Calculated properties

Compound & Space group & Case & expt. & Theory & Remark & Volume per atom [Å³ per atom] \\
\hline
Pt3Zn & #139 & - & Pt3Zn (Pm-3m): volume 14.75 Å³/atom (diffraction) & PET-OMAD-S (machine-learned potential) & - & 14.6 \\
ScZnAlO4 & R3m & - & - & DFT-PBEsol & - & 10.8 \\
Hf2ZrCo3Ni3Ga3 & #44 & - & - & DFT (r2SCAN) & doubtful & 13.9 \\
TiRhPtIn & #119 & - & - & r2SCAN+SOC & - & 15.8 \\
SrCa2SSe2 & #71 & biaxially strained by -3.6% in the (001) plane & - & DFT-PBEsol & - & 24.5 \\
LaY2Cd & #25 & - & - & DFT-PBEsol & - & 28.8 \\
YCu2Ag2Zn2 & #44 & - & - & hybrid DFT (HSE06) & - & 16.8 \\
Cu4Si & #87 & under uniaxial strain of +1.5% in the [001] direction & - & r2SCAN+rVV10 & - & 11.5 \\
Li2ZrO3 & #65 & - & - & DFT (r2SCAN) & doubtful: the cell isn't fully relaxed & 10.7 \\
Ba2SiSe5 & #8 & - & - & DFT-PBEsol & - & 29.6 \\
ordered Hg0.25Zn0.75Se & #38 & - & - & Stillinger-Weber (force field) & - & 24.0 \\
Sn2Cd3S2Te3 & #166 & - & - & BEEF-vdW & doubtful: the cell's symmetry or starting geometry may have kept it from a lower structure & 27.9 \\
Y2AlAg & #225 & - & - & WC & - & 23.3 \\
AgCuIn2Se4 & I-4 & at 4 GPa & - & DFT-PBEsol & - & 24.2 \\
Na3AgLi2Sb2 & #156 & - & - & r2SCAN+D3(BJ) & - & 23.0 \\
ZnAl2Se4 & #121 & - & ZnAl2Se4 (I-4): volume 23.58 Å³/atom (diffraction) & DFT-PBEsol & - & 23.4 \\
TiNb2RuN4 & #25 & - & - & hybrid DFT (HSE06) & - & 10.6 \\
CsZn4BiAs2 & #123 & under uniaxial strain of -2% in the [001] direction & - & PET-OMat-S (machine-learned potential) & - & 26.0 \\
V2O5 & #2 & under 3 GPa pressure & V2O5 (Pmmn) at ambient pressure: volume 12.65 Å³/atom (diffraction) & DFT-PBEsol & - & 11.8 \\
hexagonal LiO & #194 & biaxially strained by -0.8% in the (0001) plane & unstrained LiO (P63/mmc): volume 8.47 Å³/atom (diffraction) & DFT (r2SCAN) & - & 7.8 \\
InFeB2O6 & #148 & - & - & DFT (r2SCAN) & not the ground state & 9.7 \\
SrSeO4 & #88 & biaxially strained by -1.5% in the (001) plane & unstrained SrSeO4 (P21/c): volume 14.52 Å³/atom (diffraction) & DFT-PBEsol & - & 13.5 \\
Li2ZnSnTe4 & #121 & - & - & PET-OMat-S (machine-learned potential) & - & 31.9 \\
Mg2LaInSi & I4mm & - & - & DFT (r2SCAN) & - & 24.0 \\